At the r2SCAN meta-GGA level, Ba2WRe2O12 (P21) shows a net spin moment of 0.00 μB/atom.
At the r2SCAN meta-GGA level, Cr2ZrO8 (Pmn21) shows a net spin moment of 0.00 μB/atom.
According to HSE06+D3, P2O3 (P-1) has a volume of 13.6 Å3/atom. In experiments on P2O3 (P21/m), the volume is 16.60 Å³/atom (diffraction).
At the r2SCAN meta-GGA level, AlGeTe (P3m1) shows an optical dielectric constant calculated with r2SCAN of 12.59.